First-principles data

orthorhombic SrAg2SiS4 [No. 23]
functional: hybrid DFT (HSE06)
calculated lowest direct bandgap: 2.14 eV
calculated band gap with SOC: 1.71 eV
experiment: SrAg2SiS4 (tetragonal Ag2BaGeS4 type, I-42m): band gap 2.08 eV (powder, diffuse reflectance)

orthorhombic YTi2Sn [No. 63]
functional: DFT (r2SCAN)
magnetic moment on the yttrium atom: 0.13 Bohr magnetons